DFT results

When TiHfPb2O6 (Amm2) is calculated with SevenNet-l3i5 (machine-learned potential) (remark: without LO-TO splitting), the top zone-centre optical mode is 683 cm-1.

We ran DFT-PBEsol on fluorite-type platinum dialuminide (+1% biaxial strain in the (001) plane) (remark: without LO-TO splitting) and found that its top zone-centre optical mode is 312 cm-1.

When WO3 (tungsten trioxide) (Pm-3m) (-1% uniaxial strain along [001]) is calculated with DFT-PBEsol (remark: without LO-TO splitting), the top zone-centre optical mode is 623 cm-1.

When 4H-germanium (+2.4% biaxial strain in the (0001) plane) is calculated with PET-OMat-S (machine-learned potential) (remark: without LO-TO splitting), the top zone-centre optical mode is 268 cm-1. Measurements on unstrained Ge (diamond, Fd-3m) find a highest zone-centre phonon of 300.7 cm⁻¹ (single crystal, 298 K, Raman scattering).

We ran DFT-PBEsol on Ni2OsSi (Fm-3m) (remark: without LO-TO splitting) and found that its top zone-centre optical mode is 226 cm-1.

We ran SevenNet-l3i5 (machine-learned potential) on ScIn2AlN4 (Cm) (remark: without LO-TO splitting) and found that its top zone-centre optical mode is 624 cm-1.

When ZnMgSe2 (P4/mmm) (+2.25% shear strain between [110] and [001]) is calculated with DFT-PBE (remark: without LO-TO splitting), the top zone-centre optical mode is 215 cm-1.

We ran DFT-r2SCAN on SnSi3C4 (P-43m) (-3.6% uniaxial strain along [111]) (remark: without LO-TO splitting) and found that its top zone-centre optical mode is 833 cm-1.

We ran PET-OMat-S (machine-learned potential) on cubic cesium lead iodide (at 0.5 GPa) (remark: without LO-TO splitting) and found that its top zone-centre optical mode is 74 cm-1.

When CdHg3SeTe3 (Pmm2) is calculated with MACE-MPA-0 (machine-learned potential) (remark: without LO-TO splitting), the top zone-centre optical mode is 141 cm-1.

When an atomically thin sheet of SnS2 (tin disulfide) (+4% uniaxial strain along a shortest lattice vector) is calculated with r²SCAN+D3(BJ) (remark: without LO-TO splitting), the top zone-centre optical mode is 354 cm-1.

When tetragonal zirconium oxysulfide (P4/nmm) (+2% uniaxial strain along [110]) is calculated with DFT-PBEsol (remark: without LO-TO splitting), the top zone-centre optical mode is 574 cm-1.

We ran PET-OMAD-S (machine-learned potential) on Mo3WTaAs5 (P3m1) (remark: without LO-TO splitting) and found that its top zone-centre optical mode is 293 cm-1.

When ZrHfN2 (P-6m2) is calculated with PET-OMAD-S (machine-learned potential) (remark: without LO-TO splitting), the top zone-centre optical mode is 636 cm-1.

When Sn3Si5 (P-43m) (on the lattice of Si5Ge3) is calculated with DFT-r2SCAN (remark: without LO-TO splitting), the top zone-centre optical mode is 548 cm-1.

We ran SevenNet-0 (machine-learned potential) on GaInSc2O6 (Cm) (remark: without LO-TO splitting) and found that its top zone-centre optical mode is 687 cm-1.

We ran SevenNet-l3i5 (machine-learned potential) on Hf3Mo3C4Si2 (P-3m1) (remark: without LO-TO splitting) and found that its top zone-centre optical mode is 619 cm-1.

We ran GFN1-xTB (tight binding) on SiC (Pmm2) (remark: without LO-TO splitting) and found that its top zone-centre optical mode is 800 cm-1. Experimentally, SiC (3-layer polytype, F-43m) has a highest zone-centre phonon of 795 cm⁻¹ (Raman).

When ZnCaO2 (P-4m2) (+0.75% biaxial strain in the (001) plane) is calculated with DFT-PBEsol (remark: without LO-TO splitting), the top zone-centre optical mode is 474 cm-1.

We ran PET-OMAD-S (machine-learned potential) on Y6SiC2Pb (P4/mmm) (remark: without LO-TO splitting) and found that its top zone-centre optical mode is 509 cm-1.

We ran rVV10 on CuGeO2 (P4/nmm) (remark: without LO-TO splitting) and found that its top zone-centre optical mode is 597 cm-1.

We ran DFT-PBE on Ge3SiO8 (C2/m) (remark: without LO-TO splitting) and found that its top zone-centre optical mode is 816 cm-1.

We ran PET-OMat-S (machine-learned potential) on Ag2BrI (R3m) (remark: without LO-TO splitting) and found that its top zone-centre optical mode is 122 cm-1.

We ran PET-MAD-S 1.6 (machine-learned potential) on beta-Sn3N4 (P63/m) (+2% biaxial strain in the (0001) plane) (remark: without LO-TO splitting) and found that its top zone-centre optical mode is 726 cm-1.